| compound | symmetry | system | method | remark | result | measured |
|---|---|---|---|---|---|---|
| tetragonal CaMoO<sub>4</sub> (calcium molybdate) | #141 | substitutional vanadium on the molybdenum site, 1 in 6 | DFT (r2SCAN) | - | total magnetization of the cell 1 Bohr magnetons; largest local spin magnetic moment μ<sub>spin</sub> 0.239 Bohr magnetons | - |
| hexagonal CoPb<sub>3</sub>Zr<sub>5</sub> | #193 | substitutional platinum on the cobalt site, 1 in 4 | DFT (PBEsol) | - | energy of substitution -1.1 eV | - |
| monoclinic Ge<sub>5</sub>Se<sub>2</sub>Sn<sub>3</sub>Te<sub>6</sub> | #8 | neutral tin vacancy (site 3 of 3), 48-atom cell, from the pure elements | PET-OMat-S (machine-learned potential) | - | E<sub>f</sub> 0.5 eV | - |
| tetragonal Br<sub>7</sub>Mn<sub>2</sub>Rb<sub>3</sub>(0 0 1) | #139 | 13.6 Å film | HISS | not the ground state | largest local spin magnetic moment μ<sub>spin</sub> 4.693 Bohr magnetons | - |
| tetragonal KP<sub>2</sub>Rh<sub>2</sub> | #139 | - | DFT (r2SCAN) | - | lattice parameter a 3.900 angstrom; c-axis length 13.13 angstrom; D<sub>calc</sub> 5.102 g/cm^3; mean nearest-neighbour distance 2.544 angstrom; min. internuclear distance 2.326 angstrom | a = 3.884 Å |
| monoclinic Ag<sub>2</sub>Co<sub>2</sub>Cu(0 0 1) | #12 | 5.5 Å film | DFT (PBEsol) | - | surface energy σ 1.5 J/m^2 | - |
| rhombohedral Ge<sub>2</sub>O<sub>3</sub> | #148 | 2D slab, 2 layers | DFT-LDA | - | electron band mass 1.57 m_e | - |
| tetragonal MgMnSi | #129 | - | DFT-LDA | - | DOS within ~0.2 eV of E<sub>F</sub> 0.552 states/eV per atom; DOS spin polarization near E<sub>F</sub> 2.16 %; largest local spin magnetic moment μ<sub>spin</sub> 1.644 Bohr magnetons | - |
| orthorhombic Ca<sub>2</sub>NSrZn | #47 | substitutional sodium on the strontium site, 1 in 6 | r2SCAN+D3(BJ) | - | energy of substitution 1.0 eV | - |
| CsRbSb2S4 | C2 | - | DFT (PBEsol) | - | volume 34 Å³/atom | - |
| T′-La438 | - | substitutional antimony on the nickel site (site 2 of 2), 1 in 6 | DFT (PBEsol) | - | DOS within ~0.4 eV of E<sub>F</sub> 0.217 states/eV per atom; DOS spin polarization near E<sub>F</sub> -23.34 %; total magnetization of the cell 1.62 Bohr magnetons; largest local spin magnetic moment μ<sub>spin</sub> 0.817 Bohr magnetons | - |
| Cs4KRb3Cd8Sb4As4 | P1 | - | hybrid DFT (HSE06) | - | mixing enthalpy with respect to P1 CsRbCd<sub>2</sub>SbAs and P1 CsKCd<sub>2</sub>SbAs 0.229 meV/atom | - |
| Cs2HgBr | Cmcm | - | HSE12s | - | DOS within ~0.2 eV of E<sub>F</sub> 0.458 states/eV per atom | - |
| orthorhombic STeW | #51 | - | r2SCAN+D3(BJ) | - | volume 22 Å³/atom | - |
| C40 titanium disilicide | - | substitutional cadmium on the silicon site, 16.7% Cd | DFT (r2SCAN) | - | DOS within ~0.4 eV of E<sub>F</sub> 0.607 states/eV per atom | - |
| monoclinic KS<sub>3</sub>Tl | #9 | substitutional selenium on the sulfur site (next to 2 S), 1 in 24 | DFT (r2SCAN) | - | calculated width of the largest electronic gap close to E<sub>F</sub> 1.094 eV; calculated ε(lowest unoccupied) − ε(highest occupied) 1.094 eV | - |